Compound & Space group & Case & experimental value & Method & Result \\
\hline
andradite garnet Fe2Ca3Si3O12 & - & - & a = 12.063 Å (293 K, diffraction) & revPBE+D3 & a 12.110 Å \\
beta-K2SO4-type barium orthosilicate & - & at the r2SCAN geometry & - & QSGW & calculated band gap 8.99 eV \\
H-phase AlTi2C & - & - & - & r2SCAN+D4 & elastic modulus C33 298 GPa; elastic modulus C44 121 GPa; elastic modulus C66 131 GPa \\
orthorhombic perovskite strontium hafnate & Pnma & - & formation enthalpy -1784 kJ/mol (298 K, Kubaschewski's thermochemical tables) & PBE+D3 & formation enthalpy -3.43 eV per atom \\